{"compound": "Y2Pd2In", "space_group": "#127", "method": "r2SCAN", "net magnetic moment [μB per atom]": 0.00}
{"compound": "Li2Tl2SiS4", "space_group": "#21", "method": "r2SCAN", "volume [Å³ per atom]": 22.4}
{"compound": "K2RhP2", "space_group": "#63", "system": "NM calculation", "method": "r2SCAN+rVV10", "density [g/cm³]": 3.09, "cohesive energy [eV/atom]": 3.31, "states at Fermi level [per eV per atom]": 0.858}
{"compound": "ordered Ga0.5Al0.5As", "space_group": "#115", "method": "r2SCAN+rVV10", "lowest optical vibration at Γ [cm⁻¹]": 75, "highest vibration at Γ, with the longitudinal shift [cm⁻¹]": 398}
{"compound": "tricadmium silicate", "space_group": "#215", "method": "r2SCAN", "formation energy [eV per atom]": -1.80}
{"compound": "Ag2GaBSe4", "space_group": "I-4", "method": "r2SCAN+rVV10", "net magnetic moment [μB per atom]": 0.00}
{"compound": "LiFeAl2", "space_group": "#225", "method": "r2SCAN", "formation energy [eV per atom]": -0.17}
{"compound": "NiGa5", "space_group": "I4/mcm", "method": "r2SCAN, at 300 K with vibrations", "volume at 300 K with vibrations by r2SCAN [Å³ per atom]": 16.04}
{"compound": "sodium tetrabromoaluminate", "space_group": "#121", "method": "r2SCAN+rVV10", "density [g/cm³]": 3.20, "cohesive energy [eV/atom]": 3.24}
{"compound": "Mg2CdF6", "space_group": "#162", "method": "r2SCAN", "formation energy [eV per atom]": -3.36}
{"compound": "wurtzite-derived Zn2PN3", "method": "r2SCAN, harmonic", "lowest optical phonon at Γ (negative if imaginary) by r2SCAN [cm⁻¹]": 131, "highest phonon at Γ without the LO shift by r2SCAN [cm⁻¹]": 991, "lowest phonon among the waves that double the cell (negative if imaginary) by r2SCAN [cm⁻¹]": 108, "most imaginary phonon (negative, or 0 if there is none) by r2SCAN [cm⁻¹]": 0, "top of the phonon spectrum by r2SCAN [cm⁻¹]": 1095, "mean phonon frequency by r2SCAN [cm⁻¹]": 467}
{"compound": "ScAlTa2O8", "space_group": "#8", "method": "at 0 K, r2SCAN", "largest clamped Pockels coefficient r [pm/V]": 2.96, "clamped n³r in the best direction [pm/V]": 23.3, "largest clamped n³r over the permittivity along the field [pm/V]": 1.90}
{"compound": "Cs2Ge2Br3Cl3", "space_group": "#1", "method": "r2SCAN", "volume [Å³ per atom]": 37.7}
{"compound": "NaBi2InO6", "space_group": "#143", "method": "r2SCAN", "density [g/cm³]": 7.83, "energy above competing phases [meV/atom]": 53, "cohesive energy [eV/atom]": 3.88}
{"compound": "CsGeAs3O6", "space_group": "#146", "method": "G0W0 from r2SCAN (with r2SCAN's spin-orbit coupling added)", "computed least direct gap by G0W0 with spin-orbit coupling [eV]": 5.55, "computed excess of the least direct gap over the band gap by G0W0 with spin-orbit coupling [eV]": 0.05}
{"compound": "strontium fluoride", "space_group": "#62", "method": "HSE06", "computed band gap [eV]": 9.30}
{"compound": "TiNbB4", "space_group": "#191", "method": "PBEsol", "resistivity at 300 K of a square wire 8 nm wide [μΩ cm]": 15.7}
{"compound": "half-Heusler LiMgSb", "space_group": "F-43m", "method": "r2SCAN", "static dielectric constant": 24.5}
{"compound": "lanthanum tantalate", "space_group": "#36", "method": "HSE06", "net magnetic moment [μB per atom]": 0.00}
{"compound": "CsCl-type TbCd", "method": "PBEsol, at 300 K with vibrations", "volume at 300 K with vibrations by PBEsol [Å³ per atom]": 25.45, "experiment": "volume 26.03 Å³/atom (diffraction)"}
{"compound": "Ba2Au2GeSi", "space_group": "P-6m2", "method": "PBEsol", "logarithmic mean energy of the phonons that couple [meV]": 8.3, "London penetration depth without defects [nm]": 65, "coherence length without defects [nm]": 71, "spread of the superconducting gap over the Fermi surface [%]": 68, "product of λ and the phonons' mean square energy [meV²]": 124}
{"compound": "PbBi", "space_group": "#123", "method": "r2SCAN", "density [g/cm³]": 10.75, "energy above competing phases [meV/atom]": 75, "cohesive energy [eV/atom]": 2.48, "states at Fermi level [per eV per atom]": 0.50}
{"compound": "LiSi2As3", "space_group": "#36", "method": "r2SCAN", "formation energy [eV per atom]": -0.27}
{"compound": "NaGeBrF2", "space_group": "#11", "method": "r2SCAN+rVV10", "formation energy [eV per atom]": -2.05}
{"compound": "NaLi2AlF6", "space_group": "#148", "method": "r2SCAN", "electronic permittivity": 1.88}
{"compound": "Sr2ZnAs2", "space_group": "Ibam", "method": "r2SCAN+rVV10", "volume [Å³ per atom]": 26.6}
{"compound": "ordered Cs0.5Na0.5H", "space_group": "#129", "system": "start: r²SCAN", "method": "G0W0 from r2SCAN", "least direct gap by G0W0 from r2SCAN [eV]": 5.49, "excess of the least direct gap over the band gap by G0W0 from r2SCAN [eV]": 0.24}
{"compound": "Mg3Pd4Pb", "space_group": "#229", "method": "r2SCAN", "net magnetic moment [μB per atom]": 0.00}
{"compound": "Li3Fe2O5", "space_group": "Immm", "method": "r2SCAN", "net magnetic moment [μB per atom]": 0.00}
{"compound": "KMgH2F", "space_group": "#123", "method": "HSE06", "computed band gap [eV]": 4.33}
{"compound": "thallium monosulfide", "space_group": "#166", "method": "r2SCAN+rVV10", "computed band gap [eV]": 0.00, "experiment": "optical gap 1.0 eV (TlS II, α-NaFeO2 type, 298 K, high-pressure phase retained at ambient pressure, uncertainty 0.1 eV, optical absorption)"}
{"compound": "Rb2KAu3Sb2", "space_group": "#166", "method": "r2SCAN+rVV10", "density [g/cm³]": 6.84, "energy above competing phases [meV/atom]": 26, "cohesive energy [eV/atom]": 2.94}